Calculated properties

* V4GaSi (P4/mmm): PBEsol lowest optical phonon at the zone centre (negative if imaginary) 156.3 cm⁻¹
* Ba2ScBiO6 (R-3), -1% (0001) biaxial strain: mBEEF energy relative to the unstrained cell 2.660 meV/atom, mean in-plane stress, positive in tension -2.665 GPa
* HfRu2Sb2 (I4/mmm): PET-MAD-S 1.6 (machine-learned potential) lowest optical phonon at the zone centre (negative if imaginary) 16.44 cm⁻¹
* Rh2ZnAl (Fm-3m), +1% uniaxial strain along [001]: r2SCAN density 9.337 g/cm³, mean distance to the nearest neighbour 2.583 Å, shortest distance from Al to its first shell of neighbours 2.583 Å, longest distance from Al to its first shell of neighbours 2.583 Å, mean transverse strain -0.309 %
* LaInSi2 (P-3m1), -4.5% (11-20) biaxial strain: PET-OMAD-S (machine-learned potential) lowest optical phonon at the zone centre (negative if imaginary) 56.73 cm⁻¹
* CsKTl2O2 (Cm): r²SCAN+D3(BJ) formation energy -1.11 eV per atom
* Pb2AlNbO6 (Fm-3m): AM05 calculated band gap 2.50 eV
* Al3As2Sb (Imm2): PET-MAD-S 1.6 (machine-learned potential) lowest optical phonon at the zone centre (negative if imaginary) 77.52 cm⁻¹, mean lattice thermal conductivity at 300 K 37.71 W/(m K), mean lattice thermal conductivity at 300 K with a single isotope of each element 38.34 W/(m K)
* RuLiZn2 (P4/mmm): vdW-DF3-opt1 (remark: doubtful) mean Fermi velocity 5.100 10⁵ m/s
* Cs2Rb2AuBr3 (Cmmm): r2SCAN (remark: doubtful) hole mass (harmonic mean over directions) 2.348 m_e
* MnPt5 (Cmmm), -2% biaxial strain in the (010) plane: HISS density of states within about 0.2 eV of the Fermi level 0.338 states/eV per atom, spin polarisation near the Fermi level -2.95 %, largest spin moment on one atom 4.404 μB, energy relative to the unstrained cell 10.62 meV/atom, mean in-plane stress, positive in tension -6.290 GPa
* Ag3Tl2BiO6 (C2/m), +1.6% (100) biaxial strain: r2SCAN (remark: without LO-TO splitting) highest zone-center phonon frequency 528 cm⁻¹
* Ir2Au (Fd-3m): HSE06 density of states within about 0.2 eV of the Fermi level 0.548 states/eV per atom, spin polarisation near the Fermi level -39.27 %, largest spin moment on one atom 0.736 μB
* Au2N2C2SO (Pm), +2% biaxial strain in the (001) plane: rVV10 lowest optical phonon at the zone centre (negative if imaginary) 47.96 cm⁻¹
* ordered In0.5Al1.5NP (P3m1): r²SCAN+SOC calculated band gap 0.00 eV
* MnSTe (F-43m): LAK (remark: doubtful: the gap is so narrow that the bands may be crossed or inverted) calculated smallest direct gap 0.091 eV
* ordered AgIn0.5Ga0.5Te2 (I-4), pressurized to 8 GPa: HSEsol volume 27.6 Å³ per atom
* Ta3V (P2/m): r2SCAN resistivity at 300 K 26.7 μΩ cm
* NaInSnF6 (P312), +0.5% (0001) biaxial strain: HSE06 calculated band gap 4.44 eV
* Ca2In2I5Cl (Amm2): r2SCAN hole mass (harmonic mean over directions) 1.386 m_e, highest zone-centre vibration of the computed cell 229.4 cm⁻¹, energy of mixing from CaInCl3 and CaInI3 in the Cmcm structure -3.622 meV/atom
* MgYZn4 (P6/mmm): PBEsol resistivity times mean free path, ρλ (in the basal plane) 12.98 10⁻¹⁶ Ω m², resistivity times mean free path, ρλ (along c) 9.043 10⁻¹⁶ Ω m², Poisson's ratio (Hill average) 0.279, longitudinal speed of sound in a polycrystal 4.559 km/s, transverse speed of sound in a polycrystal 2.523 km/s, elastic Debye temperature 321.0 K
* wurtzite AlP (P6_3mc), pressurized to 1.5 GPa: AM05 calculated band gap 1.87 eV [experiment: AlP (F-43m) at ambient pressure: band gap 2.45 eV (300 K, indirect)]
* TeO2 (Pmc2_1): B1WC calculated smallest direct gap 4.363 eV [experiment: TeO2 (alpha-TeO2 (paratellurite), P41212): smallest direct gap 3.79 eV (powder, diffuse reflectance spectroscopy)]
* Sc2ZrN (Immm): r2SCAN density of states within about 0.2 eV of the Fermi level 0.824 states/eV per atom, mean Fermi velocity 2.806 10⁵ m/s, Drude plasma energy (mean over directions) 3.345 eV, resistivity times mean free path, ρλ (mean over directions) 15.03 10⁻¹⁶ Ω m²
* ordered Hf0.5Ti0.5Sn (P4/mmm), lattice fixed to that of HfTiAl2: r2SCAN density of states within about 0.2 eV of the Fermi level 0.454 states/eV per atom, mean Fermi velocity 5.411 10⁵ m/s, Drude plasma energy (mean over directions) 5.541 eV, Drude plasma energy (in the basal plane) 5.622 eV, Drude plasma energy (along c) 5.376 eV, resistivity times mean free path, ρλ (mean over directions) 11.77 10⁻¹⁶ Ω m²
* Au3In4 (Cmmm): PET-OMAD-S (machine-learned potential) (remark: doubtful: it relaxed to a cell whose proportions differ from the given one's by over 8%) shear modulus (Hill average) 8.95 GPa, Young's modulus (Hill average) 25.60 GPa, Poisson's ratio (Hill average) 0.430, longitudinal speed of sound in a polycrystal 2.554 km/s, transverse speed of sound in a polycrystal 0.895 km/s, elastic Debye temperature 107.6 K
* MoCuZn (P4mm): r²SCAN+SOC volume 13.6 Å³ per atom
* LaCoSi3 (Fmm2): BLYP density of states within about 0.4 eV of the Fermi level 0.373 states/eV per atom
* Mg3Zn3Te5Se (Cm): r²SCAN+rVV10 density 4.696 g/cm³, mean distance to the nearest neighbour 2.618 Å, lattice constant a 7.421 Å, lattice constant b 11.93 Å, lattice constant c 8.365 Å, β of the conventional cell 109.7 °
* In3BN4 (P-43m): HSE06 (remark: without LO-TO splitting) highest zone-center phonon frequency 704 cm⁻¹
* CoAuNi (I4mm): BLYP volume 14.3 Å³ per atom
* CaTiO3 (R-3), lattice fixed to that of CaZrO3: HSE06+BSE binding energy of the lowest direct exciton 1.116 eV, energy of the lowest bright exciton 4.015 eV, refractive index at 589 nm with excitons 2.198 [experiment: unstrained CaTiO3 (perovskite, optically isometric): refractive index 2.38 (at 589 nm, stabilised by a few per cent calcium aluminate in solid solution)]